Simulation summary

| crystal | symmetry | system | theory | remark | result | measured |
|---|---|---|---|---|---|---|
| In3P2As | Imm2, no. 44 | (100) facet, 6.3 Å film | revPBE | - | electron affinity χ 4.46 eV | - |
| Mn2CoNi | P4/mmm, no. 123 | (110) facet, 6.1 Å film | LDA | - | calculated band gap 0.00 eV | - |
| InGaAl2Sb4 | Cm | (010) surface, 8.8 Å film | LDA | - | IP 4.90 eV | - |
| Li2SeS | P63mc | - | LDA | doubtful: the gap is so narrow that the bands may be inverted | electron effective mass 0.33 m_e | - |
| Hf2SnSiO8 | I-4m2, no. 119 | B substituting for Si, 1 in 4 | PBE | doubtful | energy of substitution 3.72 eV | - |
| demicheleite-(Cl) (bismuth sulfochloride) | - | neutral S-on-Cl antisite defect, 24-atom cell, from the pure elements | PBEsol+D3 | doubtful: it includes the strain energy of another functional's geometry | defect formation enthalpy ΔHf 2.31 eV | - |
| Sn3SiC4 | P-43m | - | PET-OMat-S (machine-learned potential) | - | volume per atom 14.7 Å3/atom | - |
| hexagonal gallium nitride | - | (10-10) facet, 5.5 Å film | LDA | - | electron affinity χ 4.10 eV | electron affinity 4.06 eV ((10-10) face, scanning tunnelling spectroscopy in vacuum) |
| Sn3GeSi2N8 | Pm, no. 6 | - | revPBE | doubtful: it includes the strain energy of another functional's geometry | formation enthalpy 0.07 eV per atom | - |
| PtIrPd2Ge2Si2 | Pm | - | SCAN | - | calculated band gap 0.00 eV | - |
| copper (Cu) | Fm-3m, no. 225 | Pb on a lattice site, 1 in 27 | PBEsol | - | unit-cell edge length a 3.630 Å; avg. dopant–NN distance (12 neighbors) 2.646 Å; volume change per atom 4.298 % | - |
| TaW2CN2 | Amm2, no. 38 | (010) facet, 8.8 Å film | PBE | - | average DOS within approximately ±0.2 eV of the Fermi level 0.421 states/eV per atom | - |
| scheelite-type yttrium orthovanadate | - | - | PBE | - | unit-cell edge length a 5.064 Å; unit cell dimension c 11.31 Å; mass density 4.668 g/cm³; average nearest-neighbor distance 1.842 Å; closest atom–atom distance 1.736 Å | a = 5.032, c = 11.233 Å (powder, synchrotron X-ray diffraction); YVO4 (I41/amd): density 4.22 g/cm³ (298 K) |
| Cs2AgInCl6 double perovskite | Fm-3m | - | PET-MAD-S 1.6 (machine-learned potential) | - | volume per atom 29.1 Å3/atom | volume 28.68 Å³/atom (213 K, diffraction) |
| sodium bismuth sulfide (NaBiS2) | R-3m, no. 166 | (11-20) facet, 12.0 Å film | revPBE+D3(BJ) | doubtful: it includes the strain energy of another functional's geometry | γ_surf 0.83 J/m² | - |
| LiB2C4 | Cmmm, no. 65 | neutral Li vacancy defect, 28-atom cell, from the pure elements | PET-OMAD-S (machine-learned potential) | - | defect formation enthalpy ΔHf 2.13 eV | - |
| Ta2Si | I4/mcm | - | PBEsol | - | volume per atom 15.8 Å3/atom | - |
| NiCuAl2 | P4/mmm | neutral Al vacancy, 32-atom cell, from the pure elements | MACE-MPA-0 (machine-learned potential) | - | defect formation enthalpy ΔHf 1.43 eV | - |
| TiSSe | - | neutral Se vacancy defect in a sheet, 36-atom cell | HSE06 | doubtful | IP 5.55 eV | - |
| rock-salt LaAs | Fm-3m | (110) surface, 15.3 Å film | r2SCAN | - | average DOS within approximately ±0.2 eV of the Fermi level 0.163 states/eV per atom | - |
| Si2GeN4 | P2_1/m, no. 11 | S substituting for N (site 2 of 4), 1 in 16 | TPSS | doubtful | net spin magnetisation per cell 1 μ_B | - |
| CdMgTe2 | P3m1, no. 156 | Sb substituting for Te (next to 1 Cd and 3 Mg), 1 in 18 | r2SCAN | doubtful: the moment doesn't fit the electron count, so bands are partly filled on this k-mesh | net spin magnetisation per cell 0.888 μ_B; highest spin magnetic moment among all atomic sites 0.183 μ_B | - |
| B3 magnesium selenide | - | (110) facet, 8.4 Å film | PBEsol | - | IP 6.32 eV | - |
| ZnCdGa4O8 | F-43m, no. 216 | - | LDA (VWN) | - | electron effective mass 0.22 m_e | - |
| In3AlN4 | Pm | - | PBEsol | - | formation enthalpy -0.36 eV per atom | - |
| TiMoAlC | P-3m1 | (11-20) surface, 6.0 Å film | r2SCAN | doubtful: it includes the strain energy of another functional's geometry | γ_surf 2.68 J/m² | - |
| beta-TaNO | P2_1/c, no. 14 | (001) facet, 10.3 Å film | PBE | - | electron affinity χ 5.06 eV | - |
| α-quartz silica | - | - | MS2 | doubtful: it includes the strain energy of another functional's geometry | formation enthalpy -2.91 eV per atom | formation enthalpy -910.9 kJ/mol, or -3.147 eV/atom (low quartz (α-quartz), 298 K) |
| Ti2Ni2GeSi | P21/m | (010) surface, 7.3 Å film | PBEsol | - | γ_surf 2.64 J/m² | - |
| InAlP2 | Pmn2_1, no. 31 | (100) facet, 4.0 Å film | HSE06 | - | electron affinity χ 3.39 eV | - |
| Pb2SnSSe2 | P3m1, no. 156 | (11-20) facet, 8.6 Å film | PBE | - | IP 4.48 eV | - |
| VHfS4 | P2/m, no. 10 | 2D slab, 2 layers | LDA | - | average DOS within approximately ±0.2 eV of the Fermi level 0.591 states/eV per atom; electron spin polarization in an energy window around EF 23.15 %; highest spin magnetic moment among all atomic sites 0.323 μ_B | - |